Computed values

Crystal  Symmetry  Theory  Result  experimental value
FeLi4Sb2  P-4m2  DFT-r2SCAN  formation energy from the elements -0.41 eV/atom  -
beta-FeNaO2  -  PBE+U  V/N 14.1 Å3/atom  volume 13.60 Å³/atom (diffraction)
Fe4OS3  P4mm  DFT-HSE06  calculated smallest valence-to-conduction band separation at the same k-point 1.89 eV  -
AlNi16Co6Lu6  P3m1  DFT-r2SCAN  ρ_calc 9.74 g cm⁻³; decomposition energy (negative if stable) 112 meV per atom; atomisation energy per atom 4.81 eV/atom; total density of states (TDOS) at EF 0.73 per eV per atom  -